Calculations on Mg4VN4 in P-43m (spins alternating (001) planes) with DFT-PBEsol yield a volume of 12.1 Å³ per atom. Calculations on TaNbO5 in Pmc21 (-2.25% biaxial strain in the (001) plane) with DFT-r2SCAN yield a volume of 16.5 Å³ per atom. Calculations on InB3P4 in P-43m with DFT-HSE06 yield a calculated smallest direct gap of 0.531 eV. With DFT-PBE, we obtain for BiSmCuO4 in I4mm a density of 8.256 g/cm³, a mean distance to the nearest neighbour of 2.166 Å, a lattice constant a of 3.934 Å, a lattice constant c of 12.65 Å and a mean distance from the Bi site to its 4 nearest neighbours of 2.275 Å. Calculations on an isolated sheet of PtSe2 (ε_biax = +4.8% in plane) with DFT-PBE yield an energy relative to the unstrained cell of 49.79 meV/atom and a mean in-plane stress, positive in tension of 3.780 N/m. Calculations on ordered Sn0.5Ge0.5Si2N4 in Pm, #6 with DFT-PBE (remark: doubtful) yield a formation energy of -0.57 eV per atom. Calculations on CoNi2Cu in I-4m2, #119 with DFT-PBEsol yield a formation energy of 0.07 eV per atom. Calculations on ordered Sn0.5Ge0.5Te in R3m, #160 (+1% biaxial strain parallel to (0001)) with PET-MAD-S 1.6 (machine-learned potential) yield a volume of 30.6 Å³ per atom. Calculations on β-Ag2Te in P21/c, #14 (-3% biaxial strain parallel to (010)) with MACE-MPA-0 (machine-learned potential) yield a volume of 22.9 Å³ per atom. Experiment gives unstrained Ag2Te (P21/c) a volume of 22.58 Å³/atom (295 K, diffraction). With DFT-PBE, we obtain for ordered In0.5Ga0.5As0.5P0.5 in P3m1, #156 a volume of 25.1 Å³ per atom. Calculations on CrS2 in Fd-3m, #227 with DFT-PBEsol yield a density of states within about 0.4 eV of the Fermi level of 0.680 states/eV per atom, a spin polarisation near the Fermi level of 77.20 % and a largest spin moment on one atom of 2.116 μB. Calculations on Rb4AgCl5 in Immm, #71 with DFT-PBE yield a density of 3.078 g/cm³, a mean distance to the nearest neighbour of 3.126 Å, a lattice constant a of 4.483 Å, a lattice constant b of 6.592 Å, a lattice constant c of 22.89 Å and a mean distance from the Rb site to its 6 nearest neighbours of 3.300 Å. Calculations on hcp Mo with PBE+SOC yield a volume of 16.2 Å³ per atom. In the lab, Mo (Im-3m) shows a volume of 15.57 Å³/atom (diffraction). Calculations on PbSnPSb in R3m, #160 with RPBE yield a calculated band gap of 0.57 eV. Calculations on Ti5MoIr6 in Pm, #6 (-1.5% biaxial strain parallel to (010)) with DFT-PBEsol yield a calculated band gap of 0.00 eV. With r²SCAN+D3(BJ), we obtain for HfSSe in P-3m1, #164 an elastic constant C33 of 37.62 GPa, an elastic constant C44 of 10.39 GPa and a Poisson's ratio (Hill average) of 0.217.